{"formula": "ditellurium iodide", "sg": "C2/m", "xc": "rev-vdW-DF2", "volume [Å3/atom]": 36.8, "experimental value": "Te2I (Pnma): volume 35.98 Å³/atom (diffraction)"}
{"formula": "MgNi2", "sg": "P63/mmc", "xc": "r2SCAN", "volume [Å3/atom]": 12.8}
{"formula": "In3Ir3B", "sg": "P-62m", "xc": "r2SCAN", "volume [Å3/atom]": 16.8}
{"formula": "ordered K0.5Li1.5O", "sg": "P31m", "xc": "r2SCAN+rVV10", "volume [Å3/atom]": 11.2}
{"formula": "InZnIO6", "sg": "P321", "xc": "HSE06+D3", "volume [Å3/atom]": 11.6}
{"formula": "germanium(II) selenide", "sg": "R-3m", "xc": "r2SCAN+rVV10", "volume [Å3/atom]": 23.7, "experimental value": "GeSe (Pnma): volume 22.91 Å³/atom (diffraction)"}
{"formula": "Sn3Ir2RhTh3", "sg": "P-6", "xc": "r2SCAN", "volume [Å3/atom]": 22.7}
{"formula": "Na2In2SnO6", "sg": "C2/m", "xc": "r2SCAN+rVV10", "volume [Å3/atom]": 13.2}